Simulation summary

Crystal & Symmetry & System & Functional & Remark & Result & experiment \\
\hline
wurtzite InP & P6_3mc & (11-20) in-plane biaxial strain of -1.6% & DFT-PBEsol & doubtful & average electronic part of the relative permittivity 11.11; direction-averaged n(0) 3.333 & unstrained InP (F-43m): electronic permittivity 9.61, refractive index 3.37 \\
zinc blende MgSe & - & (001) in-plane biaxial strain of -1.6% & SOGGA11 & doubtful: the cells may be in different spin or electronic states, so their differences needn't come from the stated change & volume per atom 27.1 Å³/atom & - \\
SrAg2Ge2 & I4/mmm & - & AM05 & - & volume per atom 20.9 Å³/atom & volume 21.49 Å³/atom (diffraction) \\
Ba3Hf3Sb2P4 & P-1 & - & r2SCAN+SOC & - & density of states within about 0.4 eV of the Fermi energy 0.204 states/eV per atom & - \\
HfSSe & P3m1 & (0001) biaxial strain, ε_∥ = -2.4%, ε_⊥ = 0 & r2SCAN+D3(BJ) & - & elastic strain energy 14.90 meV per atom; average in-plane stress (tensile positive) -4.394 GPa & - \\
CaInGeH & P3m1 & - & HISS & - & B_0 47 GPa & - \\
HfVSe2Te2 & P2/m & - & rVV10 & - & volume per atom 26.3 Å³/atom & - \\
K2AlInTe4 & I-42m & - & BEEF-vdW & - & C13 7.88 GPa; C33 52.85 GPa; C44 9.77 GPa; polycrystalline Poisson's ratio ν (Hill average) 0.249; aggregate compressional wave velocity V_P 2.771 km/s; shear sound speed (polycrystalline) 1.602 km/s & - \\
PbGeAs2 & I-42d & cell parameters taken from CdGeAs2 & DFT-PBEsol & - & density of states within about 0.2 eV of the Fermi energy 0.469 states/eV per atom & - \\
WNi6Zn & P4/mmm & +2% biaxial strain in the (001) plane & PET-OMat-S (machine-learned potential) & without LO-TO splitting & highest phonon wavenumber at q = 0 (without LO–TO splitting) 272 1/cm & - \\
ordered MgSe0.5Te0.5 & R3m & (0001) in-plane biaxial strain of -3.6% & DFT-HSE06 & - & theoretical bandgap 2.42 eV & - \\
bcc Nb & - & (001) in-plane biaxial strain of -1% & DFT-HSE06 & - & theoretical bandgap 0.00 eV & unstrained Nb (Im-3m): band gap 0 eV (a metal, no gap) \\
BaSrCa2Li & P4/mmm & - & DFT-PBEsol & - & ab-plane ρ × λ 29.85 10⁻¹⁶ Ω m²; product of resistivity and electron mean free path along the c direction 23.76 10⁻¹⁶ Ω m²; polycrystalline Poisson's ratio ν (Hill average) 0.289; aggregate compressional wave velocity V_P 3.104 km/s; shear sound speed (polycrystalline) 1.692 km/s; θ_D from the mean sound velocity 157.7 K & - \\
TiSiC2 & R3m & - & HISS & - & B_0 210 GPa & - \\
ordered Mg0.6Hg0.4O & R-3m & - & DFT-PBEsol & without LO-TO splitting & highest phonon wavenumber at q = 0 (without LO–TO splitting) 547 1/cm & - \\
Fe5Al3 & Im-3m & - & PBEsol+SOC & - & theoretical bandgap 0.00 eV & - \\